Simulation summary

r²SCAN+U gives Ba$_{2}$MnTiO$_{5}$ (barium manganese titanium oxide) (Ima2) a maximum magnetic moment on an individual atom of 3.68 μ_B, a μ_0M_s of 0.00 T and an energy advantage of parallel spin alignment over the best alternative arrangement of -121 meV per magnetic atom. r2SCAN predicts that NbF$_{4}$ (niobium fluoride) (I4/mmm) has a maximum magnetic moment on an individual atom of 0.42 μ_B, a μ_0M_s of 0.00 T and an energy advantage of parallel spin alignment over the best alternative arrangement of -91 meV per magnetic atom. r2SCAN gives a (0001)-oriented surface of VFe$_{3}$Al$_{2}$ intermetallic (P$\bar{3}$m1) a γ$_{surf}$ of 2.17 J/m^2. HSE06 gives Bi$_{3}$SbO$_{7}$ (P$\bar{1}$) a calculated smallest valence-to-conduction band separation at the same k-point of 3.61 eV. Experimentally, it has a band gap of 2.71 eV (powder, UV-vis diffuse reflectance). r2SCAN predicts that Nb$_{3}$W$_{5}$ intermetallic (R$\bar{3}$m) has a rigidity modulus of 104 GPa and an elastic modulus of 276 GPa. r²SCAN+rVV10 gives P$_{4}$O$_{6}$ (I$\bar{4}$3m) a heat of formation of -1.59 eV/atom. In the lab, P4O6 (P21/m) shows a formation enthalpy of -1.7 eV/atom (bomb combustion calorimetry). RPBE predicts that a (10$\bar{1}$0)-oriented surface of Zr$_{7}$Pd$_{3}$ intermetallic (P6$_{3}$mc) has a CO adsorption energy (RPBE) of -2.49 eV. r²SCAN+D4 gives VS$_{3}$ (vanadium sulfide) (P2$_{1}$/m) a maximum magnetic moment on an individual atom of 1.07 μ_B, a μ_0M_s of 0.00 T and an energy advantage of parallel spin alignment over the best alternative arrangement of -35 meV per magnetic atom. r2SCAN gives PdPtBi$_{2}$ intermetallic (P$\bar{3}$m1) a cell volume per atom of 22.8 Å³/atom. r2SCAN gives the (110) Pb$_{24}$Ti$_{7}$SiO$_{40}$ surface (P1) (remark: perhaps lowered by a distortion) a γ$_{surf}$ of 0.54 J/m^2. r2SCAN gives InGaAsP (R3m) a rigidity modulus of 39 GPa and an elastic modulus of 97 GPa. G0W0 with spin-orbit coupling gives MgZnTeSe (R3m) a calculated band gap E$_{g}$ of 2.83 eV. a fit to the RPA's screening (on r²SCAN's bands) gives Zn$_{2}$GeSe$_{4}$ (I$\bar{4}$2m) a screening wavenumber of 1.20 Å⁻¹. r2SCAN gives Tb$_{2}$FeCo$_{2}$ intermetallic (Cmce) a cell volume per atom of 18.0 Å³/atom. a learned potential, on slabs that it relaxed and DFT didn't predicts that α-quartz SiO$_{2}$ (face: (0 0 1)) has an area-weighted surface energy of the Wulff shape (MLIP-relaxed slabs, no DFT relaxation) of 1.34 J/m^2, a percentage area of the dominant form in the equilibrium habit, from slabs optimised with a machine-learned interatomic potential and not DFT of 100 %, an equilibrium morphology flatness from MLFF-optimised slabs without DFT re-optimisation of 1.113, an elongation of the Wulff construction from slabs optimized with a machine learning interatomic potential but not with DFT of 1, a sphericity of the equilibrium crystal shape from slabs relaxed with a machine-learning potential rather than DFT of 0.80 and a Wulff area fraction of {001} from slabs relaxed with a machine-learned potential and not with DFT of 0.00 %. r2SCAN predicts that Ti$_{3}$MoC$_{3}$ (titanium molybdenum carbide) (Cmcm) has a density of 5.81 g/cm^3, a formation energy ΔE$_{cp}$ relative to the most competing phases of 79 meV per atom, a cohesive energy of the solid of 6.83 eV/atom and a density of states at the Fermi level of 0.28 per eV per atom. r²SCAN+rVV10 predicts that Sc$_{3}$Ni$_{2}$Ga$_{9}$ intermetallic (Immm) has a cell volume per atom of 15.8 Å³/atom. PBEsol gives a (001)-oriented surface of Pd$_{2}$Ag$_{2}$Al intermetallic (I4/mmm) a γ$_{surf}$ of 1.11 J/m^2. r²SCAN+U gives alpha-NaFeO$_{2}$ (R$\bar{3}$m) a density of 4.33 g/cm^3 and a formation energy ΔE$_{cp}$ relative to the most competing phases of -52 meV per atom. As measured, NaFeO2 (phase not stated) has a density of 4.05 g/cm³. r2SCAN predicts that Cs$_{2}$CaCl$_{4}$ (cesium calcium chloride) (I4/mmm) has a cell volume per atom of 35.8 Å³/atom. r2SCAN predicts that NaCl-type GdBi has a magnetic moment of 0.00 μ_B/atom. r2SCAN gives Ba$_{3}$Al$_{2}$P$_{4}$ (barium aluminum phosphide) (Pnma) a bulk modulus of 45 GPa. HSE06 predicts that Pb$_{2}$Bi$_{2}$Po$_{2}$S$_{3}$ (P$\bar{3}$m1) (remark: without spin-orbit coupling) has a calculated band gap E$_{g}$ of 0.64 eV. r2SCAN predicts that Dy$_{5}$Mo$_{2}$O$_{12}$ (dysprosium molybdenum oxide) (C2/m) has a bulk modulus of 178 GPa. r²SCANh predicts that Ag$_{16}$Zn$_{8}$WSi$_{7}$O$_{32}$ (P1) has a density of 6.12 g/cm^3 and a formation energy ΔE$_{cp}$ relative to the most competing phases of 61 meV per atom. r2SCAN predicts that W$_{2}$Be intermetallic (I4/mcm) has a cell volume per atom of 13.0 Å³/atom. r2SCAN predicts that the (011) surface of MnP-type VAs (Pnma) has a WF of 4.75 eV. an estimate of Ce³⁺'s light (r²SCAN+U ΔSCF and a learned potential's force constants, scaled to measurement) predicts that Ca3Al3SbSi2O14 (P321) has an estimated Ce³⁺ 5d–4f photoluminescence (PL) energy of 3.21 eV. r²SCAN+D3 predicts that Nb$_{3}$Te$_{2}$ (niobium telluride) (I4/mmm) has a magnetic moment of 0.00 μ_B/atom. r²SCAN+U predicts that La$_{4}$MgMo$_{2}$O$_{12}$ (lanthanum magnesium molybdenum oxide) (R$\bar{3}$) has a calculated smallest valence-to-conduction band separation at the same k-point of 1.49 eV. RPBE gives the (001) Y$_{5}$GeTe$_{4}$ surface (I4/m) a N adsorption energy (RPBE) of -0.37 eV. r²SCAN+rVV10 predicts that Pb27AuTi2O33 (P1) (remark: the magnetic order is undecided) has a maximum magnetic moment on an individual atom of 0.35 μ_B, a μ_0M_s of 0.01 T and an energy advantage of parallel spin alignment over the best alternative arrangement of 0.0 meV per magnetic atom.